Simulation summary

Compound & Symmetry & Case & Functional & Remark & Result & experiment \\
\hline
Ba$_2$Pd & R$\bar{3}$m & - & r2SCAN & - & B$_0$ 13 GPa & - \\
Al$_2$HfTe$_4$ & P6$_3$/mmc & - & r2SCAN+rVV10 & - & crystallographic density D$_x$ 5.94 g cm⁻³; energy relative to competing phases 152 meV/atom; E$_{coh}$ 3.99 eV atom⁻¹; total density of states (TDOS) at E$_F$ 0.19 per eV per atom & - \\
Mg2Al2B6O & R-3m & - & r2SCAN & - & cell volume per atom 9 Å^3/atom & - \\
Cu$_3$Mo$_2$O$_9$ & P$\bar{1}$ & - & r2SCAN+U & - & E$_{form}$ -1.4 eV atom⁻¹ & - \\
ScAl$_4$Ti$_5$N$_{10}$ & P3m1 & - & r2SCAN & - & net spin moment 0.0 μB per atom & - \\
TlHg3Cd3SnAs3Se12 & P1 & - & r2SCAN+rVV10 & - & calculated band gap 1.9 eV & - \\
rutile HfO2 & P42/mnm & - & DD-r2SCANH with spin-orbit coupling & - & calculated band gap 6.6 eV & HfO2 (phase not stated): band gap = 5.8 eV (approximate) \\
Cd$_2$AsI & I$\bar{4}$2d & temperature: 300 & Boltzmann equation in the hybrid HSE06 & - & average phonon broadening relative to mode frequency at 300 K from the BTE with the HSE06 hybrid functional 10.80 % & - \\
VN & I4/mmm & - & r2SCAN & - & cell volume per atom 9 Å^3/atom & VN (Fm-3m): volume = 8.82 Å³/atom (293 K, diffraction) \\
marcasite LiO$_2$ & - & - & Slack's formula on r2SCAN's elastic constants & - & κ$_{lat}$ at 300 K from Slack's equation 11.7 W/(m·K) & - \\
CoGeTe & Pbca & - & r2SCAN+rVV10 & - & calculated band gap 0.2 eV & band gap = 0.6 eV (orthorhombic, approximate) \\
Li$_5$Mn$_4$Ga$_5$CrTe$_{15}$ & Cm & - & r2SCAN & - & E$_{form}$ -0.6 eV atom⁻¹ & - \\
RbNbO$_3$ & R3m & - & HSE06 & - & calculated band gap 4.0 eV & - \\
SiTeS & P3221 & - & r2SCAN & - & crystallographic density D$_x$ 2.42 g cm⁻³; energy relative to competing phases 48 meV/atom; E$_{coh}$ 3.67 eV atom⁻¹ & - \\
CH$_2$O$_2$F$_2$·HF & P$\bar{1}$ & element: C, hole: whole & r2SCAN, with a whole hole & - & C K-edge E$_0$ (first inflection, FCH) 294.7 eV; full-core-hole first-peak position in C 1s XAS 295.2 eV; C K-edge XANES first-peak cross section (full core hole) 15.563 Mb; photon energy of the most intense C 1s NEXAFS resonance with a full core hole 295.2 eV & - \\
Al2 C2 Nd1 & P-3m1, no. 164 & - & r2SCAN & 4f moments left out & net spin moment 0.0 μB per atom & - \\
NiPd$_2$Sn$_4$ & R$\bar{3}$m & - & r2SCAN & - & crystallographic density D$_x$ 8.76 g cm⁻³; energy relative to competing phases 34 meV/atom; E$_{coh}$ 4.01 eV atom⁻¹; total density of states (TDOS) at E$_F$ 0.34 per eV per atom & - \\
CuBS$_2$(021) slab & Cc & - & r2SCAN & - & surface energy per unit area 0.4 J/m² & - \\
AlTaO$_4$ & Pbcn & - & r2SCAN, at 300 K with vibrations & - & vibrationally corrected r²SCAN volume at 300 K 10.10 Å^3/atom & volume = 10.06 Å³/atom (diffraction) \\
BeSiP2 & I-42d & - & r2SCAN+rVV10 & - & B$_0$ 101 GPa & - \\
Rb$_2$NaCaBiSe(104) slab & P4/nmm & - & r2SCAN+rVV10 & - & surface energy per unit area 0.4 J/m² & - \\
ZnCoS$_2$ & Pmc2$_1$ & - & r2SCAN+rVV10 & - & phonon mean free path at 50% cumulative lattice thermal conductivity at 300 K (BTE, r2SCAN) 320.9 nm; Γ$_{4ph}$/Γ$_{total}$ of heat-carrying phonons at 300 K (r2SCAN, BTE) 18.8 % & - \\
TbBiV$_2$W$_2$O$_{12}$ & Pc & - & r2SCAN+U & 4f moments left out & maximum on-site magnetic moment 1.48 Bohr magnetons; J$_s$ 0.22 T; energetic preference for ferromagnetism over the lowest-lying alternative ordering 2 meV per magnetic atom & - \\
SiAs$_4$S$_4$ & I$\bar{4}$ & - & r2SCAN & - & r2SCAN-calculated ε$_{inf}$ 6.77 & - \\
AgP$_2$ & P2$_1$/c & temperature: 600, bands: hse06, doping: 21 & Boltzmann transport at a constant relaxation time (r2SCAN's bands fitted to HSE06's, with spin-orbit coupling) & - & thermoelectric power for 10²¹ electrons/cm³ at 600 K assuming a constant relaxation time -105 μV/K; conductivity mass for n-type doping of 10²¹ cm⁻³ at 600 K 0.82 m0; electron complexity factor at 600 K and n = 10²¹ cm⁻³ 3.5; peak thermoelectric power factor (PF) for electrons at 600 K with a constant relaxation time of 10 fs 37.5 μW/(cm K²); peak thermoelectric power factor (PF) for electrons along the most favorable axis at 600 K with a constant relaxation time of 10 fs 45.5 μW/(cm K²); thermoelectric power factor (PF) anisotropy ratio, best/worst axis, with electron doping optimized for the best axis (T = 600 K) 1.7 & - \\
BeGeN$_2$ & Pmc2$_1$ & temperature: 300 & r2SCAN & - & κ$_L$ along c at 300 K (r2SCAN-BTE) 68.38 W/(m·K) & - \\
InRh$_3$S$_6$ & I4$_1$/amd & temperature: 900, bands: hse06, carriers: holes, doping: 19 & strained cells' stresses (r2SCAN+rVV10) & - & longitudinal elastic stiffness given to AMSET 139 GPa & - \\
CuAl$_3$Sb$_2$Te$_2$(001) slab & P$\bar{4}$m2 & - & r2SCAN & - & surface energy per unit area 0.3 J/m² & - \\
NaMg$_2$Br$_5$ & Cmcm & - & HSE06 & - & calculated lowest direct bandgap 4.60 eV; calculated band gap including spin-orbit coupling 4.54 eV; crystallographic density D$_x$ 3.26 g cm⁻³; energy relative to competing phases 81 meV/atom & - \\
Ba$_8$SrO$_9$ & I4/mmm & wavelength: 248, thickness: 2000, diameter: 80, bias: 5, gap: HSE06, bands: semilocal & HSE06, with r2SCAN's spin-orbit correction & - & calculated photodiode band gap 3.32 eV & - \\
LaIn$_5$I$_8$ & I$\bar{4}$ & - & r2SCAN+rVV10 & - & energy relative to competing phases 39 meV/atom & - \\
Na$_4$Ca$_4$Mn$_8$Sn$_3$Sb$_5$ & Pmm2 & - & r2SCAN+DMFT at 600 K with a fixed double counting, paramagnetic, with an assumed rate for phonons & - & DMFT thermopower in the paramagnetic state at 600 K -33 μV/K & - \\